{"compound": "Nb", "system": "+1.6% (110) biaxial strain", "method": "HISS+SOC", "volume per atom [Å³ per atom]": 17.9, "measured": "unstrained Nb (Im-3m): volume 18.56 Å³/atom (diffraction)"}
{"compound": "tetragonal intermetallic CoPt5Cu4", "space_group": "P4/mmm, No. 123", "method": "HSE06", "volume per atom [Å³ per atom]": 13.7}
{"compound": "C6H14N2O10", "space_group": "P-1", "method": "rVV10", "volume per atom [Å³ per atom]": 8.3, "measured": "volume 8.50 Å³/atom (93 K, diffraction)"}
{"compound": "hexagonal strontium gold arsenide (SrAuAs)", "space_group": "P-6m2, No. 187", "system": "2 GPa", "method": "r2SCAN", "volume per atom [Å³ per atom]": 24.1}
{"compound": "orthorhombic ordered Rb0.5Cs0.5O3", "space_group": "Cmmm, No. 65", "method": "r2SCAN", "volume per atom [Å³ per atom]": 19.7}
{"compound": "tetragonal intermetallic VNi2Al", "space_group": "P4/mmm, No. 123", "system": "-1% (001) biaxial strain", "method": "PBEsol", "volume per atom [Å³ per atom]": 11.6}
{"compound": "B1 MgTe", "system": "-0.5% [001] uniaxial strain", "method": "mBEEF", "volume per atom [Å³ per atom]": 25.9, "measured": "unstrained MgTe (P63mc): volume 33.00 Å³/atom (diffraction)"}
{"compound": "triclinic Cu2CdSnS2Se2", "space_group": "P1, No. 1", "system": "P1-ordered, unlike-pair fraction 67%", "method": "PBEsol", "volume per atom [Å³ per atom]": 22.3}
{"compound": "URh2Si2", "space_group": "Fmmm", "method": "r2SCAN", "volume per atom [Å³ per atom]": 16.4, "measured": "URh2Si2 (I4/mmm): volume 15.94 Å³/atom (diffraction)"}
{"compound": "orthorhombic intermetallic NiAl3", "space_group": "Pmmm, No. 47", "system": "-1.6% (010) biaxial strain", "method": "PBEsol", "volume per atom [Å³ per atom]": 13.6}
{"compound": "tetragonal GeH8", "space_group": "I-4m2, No. 119", "system": "1 GPa", "method": "SevenNet-l3i5+D3(BJ) (machine-learned potential)", "volume per atom [Å³ per atom]": 10.1}
{"compound": "hexagonal intermetallic Mg4IrPtAl2", "space_group": "P-6m2, No. 187", "system": "+1% (0001) biaxial strain", "method": "SCAN+rVV10", "volume per atom [Å³ per atom]": 17.3}
{"compound": "tetragonal intermetallic TiAu4", "space_group": "I4/m, No. 87", "system": "+1% (001) biaxial strain", "method": "r2SCAN", "volume per atom [Å³ per atom]": 17.0}
{"compound": "Heusler Co2MnGa", "space_group": "Fm-3m", "method": "r²SCAN-L", "volume per atom [Å³ per atom]": 11.5}
{"compound": "tetragonal InAlB2As4", "space_group": "I-42m, No. 121", "method": "HSE06", "volume per atom [Å³ per atom]": 19.0}
{"compound": "CuPt-ordered In0.5Ga0.5Sb", "method": "LAK", "volume per atom [Å³ per atom]": 34.1}
{"compound": "rhombohedral Si4SO7", "space_group": "R3, No. 146", "method": "PBEsol", "volume per atom [Å³ per atom]": 9.1}
{"compound": "monoclinic intermetallic Fe2Pt2PdNi2", "space_group": "C2/m, No. 12", "system": "-0.5% [001] uniaxial strain", "method": "PBEsol", "volume per atom [Å³ per atom]": 12.7}
{"compound": "monoclinic Ga2Al4P3As3", "space_group": "Pm, No. 6", "system": "-1% (001) biaxial strain", "method": "MACE-MPA-0+D3(BJ) (machine-learned potential)", "volume per atom [Å³ per atom]": 21.2}
{"compound": "RhNiZnGa", "space_group": "F-43m", "system": "+2.4% biaxial strain in the (110) plane", "method": "PBEsol", "volume per atom [Å³ per atom]": 12.8}
{"compound": "triclinic Cu2Sc2Se2TeS", "space_group": "P1, No. 1", "method": "PET-OMAD-S (machine-learned potential)", "volume per atom [Å³ per atom]": 20.2}
{"compound": "cubic LiSbF6", "space_group": "Fm-3m, No. 225", "method": "PBEsol", "volume per atom [Å³ per atom]": 15.1}
{"compound": "tetragonal intermetallic HfZrTi6Mn4", "space_group": "I4/mmm, No. 139", "method": "CHGNet 0.3.0 (machine-learned potential)", "volume per atom [Å³ per atom]": 15.6}
{"compound": "orthorhombic intermetallic Hf2Ti2Mn3Ir", "space_group": "Pmmm, No. 47", "system": "+0.8% (100) biaxial strain", "method": "MACE-MPA-0 (machine-learned potential)", "volume per atom [Å³ per atom]": 15.2}
{"compound": "BeAg2GeO4", "space_group": "I-4", "method": "PBEsol", "volume per atom [Å³ per atom]": 11.7}
{"compound": "antifluorite Mg2Ge", "space_group": "Fm-3m, No. 225", "method": "SCAN", "volume per atom [Å³ per atom]": 21.4}
{"compound": "TlBiS", "space_group": "C2/m", "method": "r²SCAN+D3(BJ)", "volume per atom [Å³ per atom]": 27.8}
{"compound": "La3SeO3", "space_group": "R-3", "method": "r2SCAN", "volume per atom [Å³ per atom]": 21.9}
{"compound": "BaSrTiRuO6", "space_group": "F-43m", "method": "r2SCAN", "volume per atom [Å³ per atom]": 12.4}
{"compound": "Ba2CdB2O6", "space_group": "R-3m", "method": "vdW-DF-cx", "volume per atom [Å³ per atom]": 13.4}
{"compound": "Co2NiAl", "space_group": "Fm-3m", "system": "-1.6% uniaxial strain along [111]", "method": "PET-OMat-S (machine-learned potential)", "volume per atom [Å³ per atom]": 11.2}
{"compound": "triclinic intermetallic W2CoRh", "space_group": "P1, No. 1", "method": "PBEsol", "volume per atom [Å³ per atom]": 13.7}